Calculated properties

Ru₂B (P4₂/mnm, no. 136) | hybrid DFT (HSE06) | formation energy 0.10 eV/atom
Ga₂Se₅ (C2, no. 5) | r²SCAN+rVV10 | net magnetic moment 0.00 μB/atom
Sr14Ge11N6 (Pmn21) | r²SCAN+rVV10 | net magnetic moment 0.00 μB/atom
ZrS3 (P21/m) | r²SCAN+rVV10 | bulk modulus 43 GPa
LiAuGe₂Cl₆ (Pa3̄, no. 205) | DD-r²SCANH with spin-orbit coupling | excess of the least direct gap over the band gap by DD-r2SCANH 0.00 eV
Hg₈Mo₃O₁₃ (P2/c, no. 13) | r²SCAN+rVV10 | lowest optical vibration at Γ 15 cm⁻¹ | highest vibration at Γ, with the longitudinal shift 935 cm⁻¹
ScAlO3 perovskite (Pnma) | DFT (r2SCAN) | volume 9.3 Å³/atom; vs observed: volume = 9.30 Å³/atom (283 K, diffraction)
LiB₆C₈N₆ (Pmm2, no. 25) | optB86b-vdW | calculated band gap 0.00 eV